compound; space group; case; functional; remark; result; expt.
Mo3WS8 (molybdenum tungsten sulfide); P-6m2; -; PBE+D3(BJ); -; volume 17 Å³ per atom; -
SnCd2GeO6; R3; cell parameters taken from Zn2SnGeO6; DFT (PBEsol); -; calculated bandgap energy 1.6 eV; -
zirconium titanate; Pc; [001]–[010] shear strain: +3.6%; SevenNet-l3i5 (machine-learned potential); -; "strain energy E_s 2.963 meV per atom; σ_shear 2.333 GPa"; -
Be2ZnH6 (beryllium zinc hydride); C222; -; HSE06@PBE; -; calculated minimum vertical band gap 6.953 eV; -
PbZnS2 (lead zinc sulfide); Cm; -; rev-vdW-DF2; -; formation energy per atom -0.6 eV atom⁻¹; -
Ag2InSbO5; P4mm; -; DFT (PBEsol); doubtful: it includes the strain energy of another functional's geometry; formation energy per atom -0.5 eV atom⁻¹; -
rhombohedral graphite (C); R-3m; +0.75% biaxial strain in the (0001) plane; GFN1-xTB (tight binding); -; lowest ω_opt(Γ) (< 0 if imaginary) 772.2 cm-1; -
MgLaLuO4 (magnesium lanthanum lutetium oxide); I4mm; -; DFT (PBEsol); doubtful; harmonic mean of the directional hole effective masses 2.121 mₑ; -
Ni3CoGe2Si2; Pm; +2.4% (001) biaxial strain; DFT (PBEsol); -; "density of electronic states g(E) within roughly 0.2 eV on either side of the Fermi level 0.304 states/eV per atom; strain energy E_s 11.86 meV per atom; average in-plane normal stress (+ tensile, − compressive) 6.182 GPa"; -
ScGaS3 (scandium gallium sulfide); P3m1; -; r2SCAN+rVV10; -; volume 21 Å³ per atom; -
Cd2SeTe; R3m; -; DFT (PBE); -; "G_VRH 13.75 GPa; polycrystalline Young's modulus (Hill) 36.95 GPa; ΔE relative to P3m1 -2.02 meV per atom"; -
CoMnO3; R-3; -; DFT (PBEsol); -; "unit-cell edge length a 4.813 Å; cell length c 13.65 Å; crystal density 5.889 g/cm^3; mean NN distance 1.872 Å"; a = 4.933, c = 13.71 Å (ilmenite, 298 K)
TaVO5; Pm; at 3 GPa; DFT-LDA; -; "longest O–neighbour distance in the first coordination sphere 2.070 Å; volumetric change -2.885 %"; -
Ba2SrTi3O9 (barium strontium titanium oxide); Amm2; -; DFT (PBEsol); -; "unit-cell edge length a 3.935 Å; lattice parameter b 5.607 Å; cell length c 16.84 Å; crystal density 5.809 g/cm^3; mean NN distance 2.070 Å"; -
GaBNSb; Pmm2; pressurized to 6 GPa; SCAN; -; density of electronic states g(E) within roughly 0.2 eV on either side of the Fermi level 0.236 states/eV per atom; -
In3GaSe4 (indium gallium selenide); P3m1; +1% (10-10) biaxial strain; PBE+D3(BJ); -; "cell length c 16.64 Å; crystal density 5.322 g/cm^3; mean NN distance 2.616 Å; shortest bond length from Ga to its first coordination sphere 2.535 Å; longest Ga–neighbour distance in the first coordination sphere 2.632 Å; ε_zz (z normal to the (10-10) plane) -0.477 %"; -
NbWSi4; C2/m; -; AM05; -; density of electronic states g(E) within roughly 0.2 eV on either side of the Fermi level 0.259 states/eV per atom; -
WC-type niobium nitride; P-6m2; [0001]–[1-100] shear strain: +2.25%; PBE+SOC; -; calculated bandgap energy 0.0 eV; unstrained NbN (Fm-3m): band gap 0 eV (a metal, no gap)
Mg2H2GeO5; Imm2; [010]–[001] shear strain: +4.5%; DFT (PBEsol); -; σ_shear 0.500 GPa; -
Hf3Ni2Al; Fd-3m; -; DFT (PBE); -; magnetic moment per atom 0.0 μB/atom; -
niobium pentoxide; Pmmn; -; r2SCAN meta-GGA; -; formation energy per atom -2.9 eV atom⁻¹; Nb2O5 (phase not stated): formation enthalpy -462.96 kcal/mol (298 K)
Re3NbS6Se2; P3m1; -; DFT-LDA; -; density of electronic states g(E) within roughly 0.4 eV on either side of the Fermi level 0.724 states/eV per atom; -
HfMoO5 (hafnium molybdenum oxide); Pm; uniaxial strain ∥ [100]: +3%, transverse dimensions constant; PET-OMAD-S+D3(BJ) (machine-learned potential); -; "strain energy E_s 7.857 meV per atom; stress along the uniaxial loading direction (positive for tension) 5.924 GPa"; -
ScPd3; Pm-3m; on the lattice of LaPd3; revPBE; -; calculated bandgap energy 0.0 eV; -
ScAlN2 (scandium aluminum nitride); Pna2_1; -; DFT (PBEsol); -; calculated minimum vertical band gap 2.549 eV; -
Mo2W2S3Te5; Pm; uniaxial strain ∥ [100]: -1.5%; optB88-vdW; -; electron effective mass 0.74 mₑ; -
CSiO4; I-4; -; DFT (PBEsol); -; harmonic mean of the directional hole effective masses 3.567 mₑ; -
SbGaAs2; P-4m2; -; SCAN; -; calculated bandgap energy 0.0 eV; -
GeHf2N4; Pm; -; DFT-LDA; -; electron effective mass 0.42 mₑ; -
WZ indium phosphide; -; -; PET-MAD-S 1.6 (machine-learned potential); -; volume 26 Å³ per atom; InP (F-43m): volume 25.27 Å³/atom (diffraction)
Sc2YInO6 (scandium yttrium indium oxide); R3; +0.5% (0001) biaxial strain; DFT-LDA; doubtful; harmonic mean of the directional hole effective masses 2.529 mₑ; -
Mg3Cd2Zn3O8; P3m1; -; MACE-MPA-0 (machine-learned potential); -; lowest ω_opt(Γ) (< 0 if imaginary) 30.94 cm-1; -